DFT results

A slab cut parallel to the (110) plane of GaNiTa (approx. thickness 12 Å, Al instead of the outermost Ga) was studied in PBEsol, where its WF equals 4.4 eV.
The (100) surface of Cd2STe [Pmn21] (8.7 Å film) was studied in Stillinger-Weber (force field), where its surface energy per unit area equals 0.7 J/m².
tetragonal GaPd5P [P4/mmm] was studied in r2SCAN+D3(BJ)+SOC, where its N(E) within ~0.4 eV of EF equals 0.174 states/eV per atom.
Sc2PBi [R-3m] was studied in r2SCAN+SOC, where its N(E) within ~0.4 eV of EF equals 0.354 states/eV per atom.
trigonal ordered In0.25Al0.75As [P3m1] was studied in PBEsol+D3, where its computed largest spacing between adjacent energy levels near the Fermi level equals 0.936 eV and its computed occupied-unoccupied gap equals 0.936 eV.
Within PBEsol, a (101) film of Mn3N2 (about 11 Å thick, with Fe for the outermost Mn) (remark: doubtful) is found to have a N(E) within ~0.2 eV of EF of 0.787 states/eV per atom, a spin polarization around the Fermi energy of 9.31 % and a maximum local spin moment of 2.169 Bohr magnetons.
Within r²SCAN, orthorhombic ZnBa2S3 [Pnma] is found to have an a of 12.10 Å, a unit-cell parameter b of 4.216 Å and a length of lattice vector c of 12.66 Å. Measurements on it find a = 12.05, b = 4.21, c = 12.65 Å (diffraction, on the paper's own axes).
A substitutional N impurity at the O site (NO) (site 1 of 2) in tetragonal Nb4O5 [P4_2/nmc] (1 in every 20 substituted) was studied in PBEsol, where its substitutional energy equals 2.6 eV.
Within HSE06, neutral antisite Hf on the Y sublattice (HfY) in tetragonal HfY2N3 [I4/mmm] (relative to the pure elements, supercell of 30 atoms) (remark: doubtful: it includes the strain energy of another functional's geometry) is found to have an E_f of 0.2 eV.
Within optPBE-vdW, α-Cu2As2O7 (remark: not the ground state; doubtful: the moment doesn't fit the electron count, so bands are partly filled on this k-mesh) is found to have a maximum local spin moment of 0.603 Bohr magnetons.
A substitutional Se impurity at the S site (SeS) (site 2 of 2) in rhombohedral In3ScS6 [R3] (1 in every 18 substituted) was studied in PBEsol, where its substitutional energy equals 0.3 eV.
Within LDA, a two-dimensional crystal of monoclinic SbGaTe3 [P2_1/m] (number of layers: 2) is found to have an electron affinity of 4.8 eV.
tetragonal Lu2Sr2BaO5Te [I4mm] was studied in MACE-MPA-0 (machine-learned potential), where its volume per atom equals 20 A^3/atom.
NaFeF3 [Pnma] was studied in HSE06, where its maximum local spin moment equals 3.595 Bohr magnetons. In experiments on it, the ordered moment is 4.246 μB (for Fe, 2 K, neutron powder diffraction).
Within HSE06, the (10-11) surface plane of rhombohedral Ru5Cr8 [R-3m] (11.8 Å thin film) is found to have a N(E) within ~0.2 eV of EF of 0.684 states/eV per atom.
The (110) surface plane of cubic WCaF6 [Fm-3m] (8.9 Å thin film) was studied in r²SCAN, where its average distance from each atom to its closest neighbor equals 1.992 Å, its film thickness t from the outermost nuclear positions equals 8.344 Å and its minimum interatomic distance equals 1.870 Å.
A neutral Al vacancy in Au5Al [P-62m] (36-atom cell, Au-rich) was studied in r²SCAN (remark: doubtful: it includes the strain energy of another functional's geometry), where its E_f equals 0.4 eV.
Within r²SCAN, the (10-10) surface plane of trigonal Hf4CN3 [P-3m1] (5.5 Å thin film) is found to have a N(E) within ~0.2 eV of EF of 0.613 states/eV per atom.
The (10-10) surface plane of hexagonal Cu3Ti2Si [P6_3/mmc] (4.2 Å thin film) was studied in r²SCAN, where its N(E) within ~0.2 eV of EF equals 0.740 states/eV per atom and its spin polarization around the Fermi energy equals 19.77 %.
Within PBEsol, the (100) surface of HgSe [Pmmn] (8.7 Å film) is found to have an average distance from each atom to its closest neighbor of 2.599 Å, a film thickness t from the outermost nuclear positions of 7.105 Å and a minimum interatomic distance of 2.564 Å.
Within MACE-MPA-0 (machine-learned potential), monoclinic ordered Y2Co2In0.5Ga0.5 [C2] is found to have a polycrystalline transverse sound velocity of 2.352 km s⁻¹ and an elastic-constant Debye temperature TD of 291.6 K.
A neutral vacancy on the O sublattice (VO) (3-fold site) in trigonal Ti2Al2BaO8 [P-3] (26-atom simulation cell) was studied in r²SCAN, where its mean outward relaxation of the nearest neighbours around the defect equals -0.073 Å and its maximum change in position of a host atom equals 0.653 Å.
A slab cut parallel to the (100) plane of RhRu5Ta6 (approximately 12 Å in thickness, {110}-oriented in the parent tetragonal frame, manganese in place of the outermost ruthenium) was studied in PBEsol, where its N(E) within ~0.2 eV of EF equals 1.037 states/eV per atom, its spin polarization around the Fermi energy equals -9.96 % and its maximum local spin moment equals 3.184 Bohr magnetons.
The (11-20) surface of CdZn3Te4 [R3m] (8.7 Å film) was studied in HSE06, where its computed minimum direct band gap equals 2.511 eV.
A two-dimensional crystal of monoclinic CoAsO4 [C2/m] (number of layers: 4) was studied in sX-LDA, where its computed energy gap equals 5.2 eV.
Within PBEsol, the (010) surface plane of monoclinic Ba2GeO2S2 [P2_1/m] (9.2 Å thin film) is found to have an electron affinity of 2.8 eV.
A substitutional Ge impurity at the In site (GeIn) in orthorhombic SnIn2O5 [Cmcm] (1 in every 8 substituted) was studied in HSE06, where its computed largest spacing between adjacent energy levels near the Fermi level equals 2.524 eV and its computed occupied-unoccupied gap equals 0.000 eV.
Within r²SCAN, the (010) surface plane of orthorhombic Cu2O3 [Fdd2] (5.9 Å thin film) is found to have a computed minimum direct band gap of 0.427 eV.
Ba3SrSb4O14 [Amm2] was studied in r²SCAN, where its volume per atom equals 15 A^3/atom.
Within HSE06, a substitutional Bi impurity at the Sn site (BiSn) in trigonal SnPb2Se2Te [P3m1] (1 in every 4 substituted) is found to have a substitutional energy of 0.8 eV.
BaTiF6 [R-3m] was studied in r²SCAN, where its volume per atom equals 14 A^3/atom.
ZrTiGe [I4/mmm] was studied in r2SCAN+SOC, where its volume per atom equals 18 A^3/atom.